Simulation summary

Compound; Space group; Case; Theory; Remark; Result; experiment
ScCuO2; P-421m; -; PBEsol; -; lowest optical-branch frequency at the BZ center (negative for an imaginary mode) -29.80 cm^-1; -
Nb2SiP; P4mm; -; HSE06; -; "density of states N(E) averaged over approximately EF ± 0.2 eV 0.379 states/eV per atom; average vF 5.294 10⁵ m/s"; -
GaSbO4; P21/c; -; PBEsol; without LO-TO splitting; highest optical phonon frequency at Γ 768 cm^-1; -
FeSi; Pm-3m; -; PET-OMAD-S (machine-learned potential); -; "G_Hill 125.2 GPa; VRH Young's modulus 319.9 GPa; C11 383.3 GPa; C12 168.3 GPa; C44 138.6 GPa; Poisson's ratio νH in the Hill approximation 0.278"; FeSi (P213): shear modulus = 116.5 GPa (ultrasonic interferometry with synchrotron X-rays), Young's modulus = 312 GPa (polycrystal, 273 K, flexural resonance)
K2GaH5; P4/mmm; -; r2SCAN; -; lowest optical-branch frequency at the BZ center (negative for an imaginary mode) 74.13 cm^-1; -
ScInGa2N4; R-3m; -; sX-LDA; -; theoretical band gap Eg 2.35 eV; -
ordered AlP0.4Sb0.6; R3m; -; r2SCAN; -; enthalpy of formation -0.37 eV atom⁻¹; -
Mg3Cu2In; P4/mmm; +1.5% biaxial strain in the (001) plane; HSE06; doubtful: this method may have relaxed the cell to another structure than the given one; "strain energy Es 3.164 meV atom⁻¹; avg. in-plane stress (+ = tension) 1.401 GPa"; -
ZrAs; P63/mmc; started as NiAs type; PBEsol; -; "basal-plane resistivity scaling figure of merit (ρ0λ) 19.51 10⁻¹⁶ Ω m²; ρλ along the c-axis 10.64 10⁻¹⁶ Ω m²; ΔE (vs. P63/mmc phase) 79.46 meV atom⁻¹"; -
LaY4Cd; P4/mmm; -; HSE06; without LO-TO splitting; highest optical phonon frequency at Γ 124 cm^-1; -
RuPdZn2; P4/mmm; -; HSE06; doubtful: it includes the strain energy of another functional's geometry; enthalpy of formation -0.28 eV atom⁻¹; -
HfCu2; P6/mmm; +0.75% biaxial strain parallel to (0001); HSEsol; -; theoretical band gap Eg 0.00 eV; -